Computed values

- L11 AgPt in R3̄m: GGA-PBEsol cell volume per atom 15.6 Å³/atom
- half-Heusler PtHfGe, uniaxial strain ε = +1.6% along [001]: PET-MAD-S 1.6+D3(BJ) (machine-learned potential) cell volume per atom 18.9 Å³/atom
- indium aluminum antimonide In₂AlSb₃ in P3m1: LDA cell volume per atom 31.7 Å³/atom
- ordered Sn₀.₅Ge₀.₅Se₂ in I4̄: MS2 cell volume per atom 30.5 Å³/atom
- NaCl-type strontium selenide, at a pressure of 4 GPa: GGA-PBEsol cell volume per atom 27.5 Å³/atom [experiment: SrSe (Fm-3m) at ambient pressure: volume = 30.23 Å³/atom (diffraction)]
- Ca2PI in R-3m: PET-OMAD-S (machine-learned potential) cell volume per atom 28.5 Å³/atom [experiment: volume = 29.75 Å³/atom (diffraction)]
- ferroelectric lithium niobate in R3c: PET-OMAD-S (machine-learned potential) cell volume per atom 10.5 Å³/atom [experiment: volume = 10.62 Å³/atom (293 K, diffraction)]
- ceria (CeO₂), biaxial ε∥ = +2%, (001) plane: GGA-PBEsol cell volume per atom 13.5 Å³/atom [experiment: unstrained CeO2 (Fm-3m): volume = 13.19 Å³/atom (295 K, diffraction)]
- sodium yttrium sulfide (NaYS₂) in R3̄m, at a pressure of 2 GPa: PET-OMAD-S (machine-learned potential) cell volume per atom 21.3 Å³/atom [experiment: NaYS2 (R-3m) at ambient pressure: volume = 22.49 Å³/atom (302 K, diffraction)]
- 6H-SiC in P63mc, +0.8% biaxial strain in the (11-20) plane: GFN1-xTB (tight binding) cell volume per atom 11.4 Å³/atom [experiment: unstrained SiC (6-layer polytype, P63mc): volume = 10.36 Å³/atom (diffraction)]
- rock-salt niobium carbide in Fm3̄m, uniaxial strain ε = -0.75% along [001]: SevenNet-0 (machine-learned potential) cell volume per atom 11.4 Å³/atom [experiment: unstrained NbC (Fm-3m): volume = 11.16 Å³/atom (diffraction)]
- Al in Fm-3m, at 9 GPa: r²SCAN cell volume per atom 14.7 Å³/atom [experiment: Al (Fm-3m) at ambient pressure: volume = 16.41 Å³/atom (diffraction)]
- VPd₂ intermetallic in Immm: GGA-PBEsol cell volume per atom 13.8 Å³/atom [experiment: volume = 14.18 Å³/atom (diffraction)]
- Ni3S2 in R32: GGA-PBEsol cell volume per atom 12.9 Å³/atom [experiment: volume = 13.50 Å³/atom (diffraction)]
- zinc-blende CdTe in F-43m: GGA-PBEsol cell volume per atom 34.3 Å³/atom [experiment: volume = 34.01 Å³/atom (diffraction)]
- RuCoSi2 in P4/mmm: GGA-PBEsol cell volume per atom 11.4 Å³/atom
- zinc selenide (ZnSe), biaxial ε∥ = -2%, (001) plane: GGA-PBEsol cell volume per atom 21.9 Å³/atom [experiment: unstrained ZnSe (F-43m): volume = 22.55 Å³/atom (diffraction)]
- purple plague (AuAl₂), at a pressure of 7.5 GPa: GGA-PBEsol cell volume per atom 17.0 Å³/atom [experiment: AuAl2 (Fm-3m) at ambient pressure: volume = 18.00 Å³/atom (diffraction)]
- sodium lithium fluoride NaLi₂F₃ in Immm: GGA-PBEsol cell volume per atom 9.6 Å³/atom
- fluorite calcium fluoride: RPBE cell volume per atom 14.8 Å³/atom [experiment: volume = 13.59 Å³/atom (298 K, diffraction)]
- CoNi3Si8 in Pm-3m: GGA-PBEsol cell volume per atom 12.8 Å³/atom
- yttrium aluminum nitride YAlN₂ in P3m1, biaxial ε∥ = -3%, (0001) plane: GGA-PBEsol cell volume per atom 13.7 Å³/atom
- molybdenum antimonide MoSb in P6̄m2: GGA-PBE cell volume per atom 20.4 Å³/atom
- gallium aluminum nitride Ga₂AlN₃ in I4̄m2: PET-OMAD-S (machine-learned potential) cell volume per atom 11.1 Å³/atom
- α-germanium telluride in R3m: CHGNet 0.3.0 (machine-learned potential) cell volume per atom 27.2 Å³/atom [experiment: GeTe (Fm-3m): volume = 27.16 Å³/atom (diffraction)]
- 2H-tin disulfide in P3̄m1, biaxial ε∥ = -0.75%, (0001) plane: PBE+D3(BJ) (remark: doubtful: the cell may not be fully relaxed) cell volume per atom 22.3 Å³/atom
- sodium lutetium sulfide (NaLuS₂) in C2/m: PET-OMAD-S (machine-learned potential) cell volume per atom 21.2 Å³/atom [experiment: NaLuS2 (R-3m): volume = 21.69 Å³/atom (300 K, diffraction)]
- aluminum arsenide (AlAs), biaxial ε∥ = -0.8%, (111) plane: PET-MAD-S 1.6 (machine-learned potential) cell volume per atom 22.7 Å³/atom [experiment: unstrained AlAs (F-43m): volume = 22.67 Å³/atom (diffraction)]
- AlBP2 in P3m1, +1.5% uniaxial strain along [1-100]: PET-OMat-S (machine-learned potential) cell volume per atom 16.3 Å³/atom
- zinc-blende ZnO, at a pressure of 15 GPa: GGA-PBEsol cell volume per atom 10.8 Å³/atom [experiment: ZnO (P63mc) at ambient pressure: volume = 11.90 Å³/atom (293 K, diffraction)]
- cubic potassium hexafluorosilicate in Fm3̄m: LDA cell volume per atom 12.5 Å³/atom [experiment: volume = 14.99 Å³/atom (diffraction)]
- yttrium gallium nitride YGaN₂ in P3m1, biaxial ε∥ = -0.75%, (112̄0) plane: GGA-PBEsol cell volume per atom 14.5 Å³/atom